As measured, ZnO (P63mc) has a volume of 11.90 Å³/atom (293 K, diffraction). DFT-LDA predicts that B3 zinc monoxide has an average volume per atom of 11.2 A^3/atom.

r2SCAN+rVV10 gives Sc2Ge2Te5 [P-3m1] (remark: doubtful) an effective mass of electrons of 0.47 m0.

DFT (PBE) gives titanium orthosilicate [P2] (+3% biaxial strain in the (010) plane, other dimensions held) a theoretical smallest direct gap of 3.534 eV.

When ZrRu (Pm-3m) is measured, the formation enthalpy is -150 kJ/mol (calorimetry). LAK predicts that B2 ZrRu [Pm-3m] has an enthalpy of formation of -0.77 eV per atom.

DFT (r2SCAN) gives AlB2 [P6/mmm] (-4.5% biaxial strain in the (0001) plane) a theoretical bandgap of 0.00 eV.

In the lab, unstrained Zr0.5Ti0.5O2 (alloy, Pbcn) shows a band gap of 3.65 eV (diffuse reflectance at room temperature). DFT-LDA predicts that ordered Zr0.5Ti0.5O2 [P2_12_12] (-1.5% biaxial strain in the (010) plane, other dimensions held) has a theoretical smallest direct gap of 2.696 eV.

DFT (PBEsol) predicts that Au3InSe2 [Pmma] has a mass density of 8.838 g cm⁻³, a ⟨dNN⟩ of 2.511 angstrom, a lattice parameter along the a axis of 10.11 angstrom, a lattice constant b of 5.570 angstrom, a c-axis length of 5.762 angstrom and a mean first-shell distance at the Se site of 2.474 angstrom.

PBE+D3(BJ) gives ordered W0.75Mo0.25SSe [Pm] (-0.75% uniaxial strain along [010]) an average volume per atom of 18.5 A^3/atom.

DFT (PBEsol) predicts that ordered Ga0.5Al0.5P0.5As0.5 [P3m1] (+1% biaxial strain in the (0001) plane) has an average volume per atom of 21.9 A^3/atom.

Experimentally, Bi (R-3m) has a volume of 35.39 Å³/atom (diffraction). MS2 gives elemental bismuth [Im-3m] an average volume per atom of 29.8 A^3/atom.

DFT (r2SCAN) gives κ-AlFe3C [Pm-3m] an enthalpy of formation of -0.01 eV per atom.

PET-OMat-S (machine-learned potential) gives CrNaSSe [R3m] an average volume per atom of 19.6 A^3/atom.

hybrid DFT (HSE06) predicts that Cu3KO2 [R-3m] has a theoretical smallest direct gap of 3.042 eV.

DFT (PBEsol) predicts that ZnCdMgO3 [P-3m1] (+2% biaxial strain in the (11-20) plane, other dimensions held) has a ⟨dNN⟩ of 2.186 angstrom, a min. Zn–1NN distance of 2.155 angstrom and a maximum distance from Zn to its first-shell neighbors of 2.240 angstrom.

PBEsol+D3 predicts that ordered Cd0.5Zn0.5Se0.5Te0.5 [Pm] has an orientationally averaged effective hole mass (harmonic average) of 0.187 m0.

AM05 gives Ru2LaP2 [I4/mmm] an average volume per atom of 17.0 A^3/atom.